## Re5WNb2N12 (Cm, monoclinic)
r²SCAN results
cell volume per atom: 11.1 Å3/atom

## β-diantimony tetroxide, hydrogen interstitial (H_i)
r2SCAN+rVV10, against HSE06's band edges results
donor transition level below the conduction band minimum: 0.48 eV
distance of the deepest charge transition level from the closer band edge: 0.48 eV
H⁺ interstitial formation energy at the valence band edge: -1.47 eV

## CuAgSiSe3 (Cc, monoclinic), hydrogen interstitial (H_i)
the study of a defect (r2SCAN+rVV10, against HSE06's band edges) results
formation energy of the defect with the Fermi level at mid-gap, under growth conditions that favour it: 1.35 eV

## NaCl-type calcium selenide
HSE results
calculated band gap Eg: 2.96 eV
experiment: band gap 3.85 eV (NaCl type, single crystal, 2 K, indirect, X conduction band to Γ valence band)

## Sc3RhS6 (F222)
r2SCAN+rVV10 results
net magnetization: 0.00 μB per atom

## GeB2O4 (Ama2, orthorhombic)
r²SCAN results
calculated density: 4.14 g/cm³
ΔE vs. competing phases: 127 meV per atom
energy of cohesion: 6.03 eV/atom

## ZrMg2 (P-3m1, trigonal)
r²SCAN results
calculated density: 3.35 g/cm³
ΔE vs. competing phases: 36 meV per atom
total DOS at the Fermi energy: 0.55 per eV per atom

## TiLiIO6 (R-3, rhombohedral)
r2SCAN+rVV10 results
E_f: -1.62 eV/atom

## Tb2CaS4 (211) (I-42d, tetragonal)
r²SCAN results
surface energy γ: 0.76 J m⁻²

## ZrTa2O7 (Cm)
HSEsol results
calculated minimum direct band gap: 4.64 eV
calculated Eg^SOC: 4.44 eV
calculated density: 6.77 g/cm³
ΔE vs. competing phases: 37 meV per atom

## Ir3Ga (P63/mmc), (21-30) surface
r²SCAN results
surface energy γ: 1.96 J m⁻²

## Li5IrPt4In6 (F-43m)
HSE results
calculated band gap Eg: 0.00 eV

## GaTeCl (Pca2_1, orthorhombic)
HSE06+D3 results
cell volume per atom: 29.1 Å3/atom
experiment: GaTeCl (Pnnm): volume 28.80 Å³/atom (diffraction)

## MgBe2P2O8 (01-12) (P-3c1, trigonal)
r²SCAN results
ionization energy: 7.77 eV

## Cu6Hf16Y2La2Ca8BaTe12Se (P4/mmm, tetragonal)
r²SCAN results
calculated density: 7.63 g/cm³
energy of cohesion: 5.00 eV/atom
total DOS at the Fermi energy: 0.334 per eV per atom

## K2Hf(PO4)2 (P-3)
HSE results
calculated minimum direct band gap: 6.93 eV